Calculated properties

HfTa₄N₅ [I4/mmm, #139], P = 3 GPa | GGA-PBE (remark: doubtful) | unit-cell parameter c: 22.54 Å
RhCo [R3̄m, #166], -3% equibiaxial strain in (112̄0) | GGA-PBEsol | unit-cell parameter c: 24.15 Å | theoretical density: 11.50 g/cm3 | average nearest-neighbor distance ⟨d_NN⟩: 2.416 Å | minimum first-shell distance around Co: 2.341 Å | maximum first-shell bond length around cobalt: 2.658 Å | ε_⊥ (normal to the (112̄0) plane): 2.233 %
MoP (molybdenum monophosphide) [P6₃/mmc, #194], -1.5% equibiaxial strain in (101̄0) | GGA-PBEsol | unit-cell parameter c: 12.55 Å | theoretical density: 7.575 g/cm3 | average nearest-neighbor distance ⟨d_NN⟩: 2.417 Å | minimum first-shell distance around Mo: 2.412 Å | maximum first-shell bond length around molybdenum: 2.437 Å | ε_⊥ (normal to the (101̄0) plane): 1.324 % [expt.: unstrained MoP (hexagonal, P-6m2): density 7.34 g/cm³ (298 K)]
Cs₂Zn₃ZrF₁₂ [R3̄m, #166], +2.4% equibiaxial strain in (0001) | r²SCAN (remark: doubtful) | unit-cell parameter c: 18.97 Å | maximum first-shell bond length around zinc: 2.127 Å | ε_⊥ (normal to the (0001) plane): -1.887 %
HfFeGe [P-62m], -2% biaxial strain in the (10-10) plane | GGA-PBEsol | unit-cell parameter c: 3.611 Å | theoretical density: 11.81 g/cm3 | average nearest-neighbor distance ⟨d_NN⟩: 2.485 Å | minimum first-shell distance around Fe: 2.362 Å | maximum first-shell bond length around iron: 2.973 Å | ε_⊥ (normal to the (101̄0) plane): 1.896 % [expt.: unstrained HfFeGe (P-62m): a = 6.56, c = 3.725 Å (single crystal, single-crystal X-ray diffraction)]
SnCdSTe [R3m] | GGA-PBE (remark: doubtful) | unit-cell parameter c: 20.77 Å
LaCrGe₃ [P6₃/mmc, #194], -3% equibiaxial strain in (101̄0) | GGA-PBEsol | unit-cell parameter c: 5.482 Å | theoretical density: 7.710 g/cm3 | average nearest-neighbor distance ⟨d_NN⟩: 2.545 Å | minimum first-shell distance around Ge: 2.423 Å | maximum first-shell bond length around germanium: 2.620 Å | ε_⊥ (normal to the (101̄0) plane): 1.683 % [expt.: unstrained LaCrGe3 (P63/mmc): a = 6.198, c = 5.765 Å (polycrystal, 295 K, powder X-ray diffraction)]
ferroelectric lithium metatantalate [R3c, #161] | GGA-PBEsol (remark: doubtful) | unit-cell parameter c: 13.78 Å [expt.: a = 5.154, c = 13.781 Å (298 K, melt Ta/Li ratio 0.95)]